{"formula": "MgZnTe2", "sg": "P-4m2", "xc": "PBE", "V/N [A^3/atom]": 31.8}
{"formula": "ordered Rb1.5K1.5AgO", "sg": "P-4m2", "xc": "PBE", "V/N [A^3/atom]": 34.0}
{"formula": "Cl6Na2Re", "sg": "R-3", "xc": "rVV10", "remark": "not the ground state", "V/N [A^3/atom]": 24.2}
{"formula": "Br3Sb", "sg": "R-3", "xc": "PBE+D3(BJ)", "V/N [A^3/atom]": 33.7, "expt.": "Br3Sb (P212121): volume 34.39 Å³/atom (diffraction)"}
{"formula": "Cd2SSe", "sg": "P-4m2", "xc": "PBE", "V/N [A^3/atom]": 27.9}
{"formula": "GaSbSTe2", "sg": "R3m", "xc": "PBE+D3(BJ)", "V/N [A^3/atom]": 25.5}
{"formula": "Rb2TaNbO6", "sg": "Pmm2", "xc": "PBEsol", "V/N [A^3/atom]": 13.3}
{"formula": "CrO3V", "sg": "R32", "case": "+2% biaxial strain in the (0001) plane", "xc": "MACE-MPA-0 (machine-learned potential)", "V/N [A^3/atom]": 10.7}